Calculated properties

PBE run on Rh2InGe3 (space group Fmm2) finished: energy of formation = -0.3 eV/atom
PET-OMat-S+D3(BJ) (machine-learned potential) run on Ga2PAs (space group Cm) finished: energy of formation = -0.3 eV/atom
MACE-MPA-0 (machine-learned potential) run on SnGe6Si (space group Pm) finished: energy of formation = 0.0 eV/atom
PBE run on Pb2HfTiO6 (space group Pmm2) finished: energy of formation = -2.4 eV/atom
PBE run on InGa3P3As (space group Amm2) finished: energy of formation = -0.3 eV/atom
MACE-MPA-0 (machine-learned potential) run on ZrNb2MoN4 (space group Cm) finished: energy of formation = -0.9 eV/atom
PBE run on ferroelectric lithium tantalate (space group R3c) finished: energy of formation = -2.7 eV/atom; vs lab value: formation enthalpy = -1416 kJ/mol (rhombohedral, powder, 298 K, oxide melt solution calorimetry with thermochemical cycle)
PET-OMat-S (machine-learned potential) run on NaLiZnS2 (space group I-4m2) finished: energy of formation = -1.0 eV/atom
MACE-MPA-0 (machine-learned potential) run on Sc3BSn (space group Pm-3m) finished: energy of formation = -0.6 eV/atom
r2SCAN run on Ag2AlGaSe4 (space group I-4) finished: energy of formation = -0.6 eV/atom
r2SCAN run on Ga6PAs3Sb2 (space group P3m1) finished: energy of formation = 0.0 eV/atom
RPBE run on HfZrTi2S8 (space group C222) (remark: doubtful: it includes the strain energy of another functional's geometry) finished: energy of formation = -1.2 eV/atom
PET-OMat-S (machine-learned potential) run on PdNi3Si4 (space group Pm) finished: energy of formation = -0.5 eV/atom
PET-OMAD-S (machine-learned potential) run on Sc2AlN3 (space group P-3m1) finished: energy of formation = -1.7 eV/atom
PBEsol run on Pb4Se3Te (space group Imm2) finished: energy of formation = -0.4 eV/atom
SevenNet-l3i5 (machine-learned potential) run on calcium ruthenium trioxide (space group I4/mcm) finished: energy of formation = -1.8 eV/atom
r2SCAN run on Ni2PAsS2 (space group P21) (remark: doubtful: it includes the strain energy of another functional's geometry) finished: energy of formation = -0.4 eV/atom
rVV10 run on PbZnO2 (space group P4mm) finished: energy of formation = -1.2 eV/atom
PBE+D3(BJ) run on CaIn2Se4 (space group I-42m) (remark: doubtful: it includes the strain energy of another functional's geometry) finished: energy of formation = -0.8 eV/atom
r2SCAN run on lithium metathioborate (space group R3m) (remark: doubtful: it includes the strain energy of another functional's geometry) finished: energy of formation = -0.6 eV/atom
SevenNet-0 (machine-learned potential) run on LiRuSc2 (space group Fm-3m) finished: energy of formation = -0.4 eV/atom
LDA run on TaReS2Se2 (space group P-6m2) finished: energy of formation = -0.6 eV/atom
LDA run on Cu2ZrPd (space group P4/mmm) (remark: doubtful: it includes the strain energy of another functional's geometry) finished: energy of formation = -0.1 eV/atom
WC run on TiHfCN (space group R3m) (remark: doubtful: it includes the strain energy of another functional's geometry) finished: energy of formation = -1.5 eV/atom